In the lab, Ba2LaNbO6 (C2/m) shows a volume of 15.61 Å³/atom (300 K, diffraction).
Q: What does vdW-DF-C09 give for monoclinic Ba2LaNbO6 (C2/m, #12)?
A: The volume per atom is 16 Å³/atom.

Task: estimate the PET-OMat-S (machine-learned potential) result for GdGa3O6 (R3) (+2.4% uniaxial strain along [0001]).
Answer: volume per atom 11 Å³/atom

When Mo3Pt (Pm-3n) is measured, the volume is 15.50 Å³/atom (diffraction).
Task: estimate the LDA result for A15 Mo3Pt (Pm-3n, #223).
Answer: volume per atom 15 Å³/atom

Task: estimate the r²SCAN result for tetragonal Y4AsS3 (I4/mmm, #139).
Answer: volume per atom 22 Å³/atom

Task: estimate the r²SCAN result for Mg5ZnS2Te4 (P3m1).
Answer: volume per atom 29 Å³/atom

Q: What does PBEsol give for rhombohedral BaSr2Tl3Sn3H3 (R3, #146)?
A: The volume per atom is 25 Å³/atom.

Task: estimate the PBEsol result for orthorhombic Ti4Ru3Ag (Pmmm, #47).
Answer: volume per atom 15 Å³/atom

Q: What does HSE06 give for tetragonal FeIr2Mg3 (P4/mmm, #123) (remark: not the ground state)?
A: The volume per atom is 15 Å³/atom.

Q: What does PBEsol give for tetragonal FeCo2Sb (I4/mmm, #139) (-1% biaxial strain parallel to (001))?
A: The volume per atom is 13 Å³/atom.

Q: What does PET-OMat-S+D3(BJ) (machine-learned potential) give for monoclinic Ca3V2O8 (C2/m, #12)?
A: The volume per atom is 13 Å³/atom.

Task: estimate the r²SCAN result for tetragonal Hf3ZrGe4Sb4 (I4mm, #107) (under 1 GPa).
Answer: volume per atom 21 Å³/atom

Task: estimate the HSE06 result for tetragonal Ir4Ga3Si (P4/mmm, #123).
Answer: volume per atom 14 Å³/atom

Q: What does r²SCAN give for vacancy-ordered double perovskite Cs2TiBr6?
A: The volume per atom is 35 Å³/atom.

Task: estimate the AM05 result for tetragonal VIr2Zn (P4/mmm, #123).
Answer: volume per atom 13 Å³/atom

Q: What does MACE-MPA-0 (machine-learned potential) give for Zn2CuAl3 (P-3m1)?
A: The volume per atom is 15 Å³/atom.

Task: estimate the r²SCAN result for rhombohedral KIrSe2 (R3m, #160).
Answer: volume per atom 23 Å³/atom

Task: estimate the PET-MAD-S 1.6 (machine-learned potential) result for monoclinic Cu2Al2S3Te (C2, #5) (+1.5% biaxial strain parallel to (100)).
Answer: volume per atom 21 Å³/atom

Task: estimate the HSE06 result for trigonal RbMgSbI6 (P312, #149).
Answer: volume per atom 47 Å³/atom

Task: estimate the BEEF-vdW result for tetragonal ordered Mg0.2Cd0.8Te (I-4m2, #119).
Answer: volume per atom 37 Å³/atom

Task: estimate the PBEsol+D3 result for chalcopyrite CuBSe2 (uniaxial [001] strain of -3%).
Answer: volume per atom 16 Å³/atom

Q: What does BEEF-vdW give for monoclinic HfVSi2O7 (C2, #5) (under 3 GPa)?
A: The volume per atom is 12 Å³/atom.

Task: estimate the LAK result for cubic MgO2 (Pa-3, #205).
Answer: volume per atom 9 Å³/atom

Task: estimate the optB88-vdW result for TiWS2Te2 (P3m1).
Answer: volume per atom 23 Å³/atom

Experimentally, VPt (P4/mmm) has a volume of 14.08 Å³/atom (diffraction).
Q: What does LAK give for VPt (P4/mmm)?
A: The volume per atom is 14 Å³/atom.